First-principles data

With DFT-r2SCAN, we obtain for In2AlBSb4 [Amm2] a cell volume per atom of 29.1 Å^3/atom. With DFT-PBEsol, we obtain for Sr2Ru4Ge2AsP [Amm2] a cell volume per atom of 18.2 Å^3/atom. With DFT (LDA), we obtain for Cu (+0.5% biaxial strain in the (110) plane) a cell volume per atom of 11.0 Å^3/atom. In experiments on unstrained Cu (Fm-3m), the volume is 11.81 Å³/atom (diffraction). With DFT-r2SCAN, we obtain for Ni2In3 [P-3m1] (+1.6% uniaxial strain along [11-20]) a cell volume per atom of 17.7 Å^3/atom. Experiment gives unstrained Ni2In3 (P-3m1) a volume of 17.65 Å³/atom (diffraction).